rhombohedral CsGeCl3 (R3m): theory against experiment

### Polarization
| source | value | notes |
|---|---|---|
| r2SCAN+rVV10, at 0 K, by one route | 22.4 μC/cm² | calculated |
| r2SCAN+rVV10 | 22.5 μC/cm² | calculated |
| measured | 15 μC/cm² | spontaneous polarisation, perovskite, 298 K, may be a minimum value from hysteresis loops |

### Highest zone-center phonon (calculated without LO-TO splitting)
| source | value | notes |
|---|---|---|
| HSE06 | 258 cm⁻¹ | calculated |
| r2SCAN | 242 cm⁻¹ | calculated |
| PBE | 226.2 cm⁻¹ | calculated |
| r2SCAN+rVV10 | 228 cm⁻¹ | calculated |
| PBEsol | 168.1 cm⁻¹ | calculated |
| measured | 237 cm⁻¹ | powder, unpolarised Raman |